Computed values

| Formula | Space group | Theory | Average volume per atom [A^3/atom] | expt. |
|---|---|---|---|---|
| ordered Ti0.5Zr0.5TaSi | I4mm, no. 107 | r2SCAN+SOC | 17.4 | - |
| PtRhB2 | I-4m2 | r²SCAN | 13.4 | - |
| AlB3P2As2 | P3m1 | HSE06 | 14.5 | - |
| CdAt2 | P42/nmc, no. 137 | optB86b-vdW | 43.5 | - |
| FeSn | Cmmm | HSE06 | 19.3 | FeSn (P6/mmm): volume = 18.15 Å³/atom (diffraction) |
| AuCuSb2 | Amm2, no. 38 | PET-OMat-S (machine-learned potential) | 23.8 | - |
| AlB2-type HfB2 | - | r2SCAN+SOC | 9.9 | volume = 9.90 Å³/atom (diffraction) |
| CdSbP | C2, no. 5 | PBEsol | 25.7 | - |